Q: What does PBE give for HoRhO3 perovskite?
A: The ρ is 9.10 g/cm^3 and the decomposition energy ΔEd (compound minus competing phases) is -15 meV/atom.

Q: What does r2SCAN give for KCo3Se6 (space group Cm, #8)?
A: The mean atomic volume is 24.4 Å³/atom.

Task: estimate the r2SCAN result for Pt8Cu5Al2 (space group I4/m, #87).
Answer: mean atomic volume 13.9 Å³/atom

Q: What does HSE06 give for RbCuS (space group P63/mmc, #194)?
A: The calculated smallest direct gap is 1.49 eV.

Task: estimate the r2SCAN result for La2Mn2FeGe5 (space group P4mm, #99).
Answer: ρ 6.75 g/cm^3, decomposition energy ΔEd (compound minus competing phases) 87 meV/atom, cohesive energy per atom 4.31 eV atom⁻¹ and total DOS at the Fermi energy 0.40 per eV per atom

Q: What does r2SCAN give for EuCoGa5 (space group P4/mmm, #123)?
A: The mean atomic volume is 17.4 Å³/atom.

Task: estimate the PBE result for SrPb (space group Cmcm, #63).
Answer: mean atomic volume 37.4 Å³/atom
In the lab, it shows a volume of 35.66 Å³/atom (diffraction).

Task: estimate the HSE06 result for magnesium aluminium oxide spinel.
Answer: calculated bandgap 7.21 eV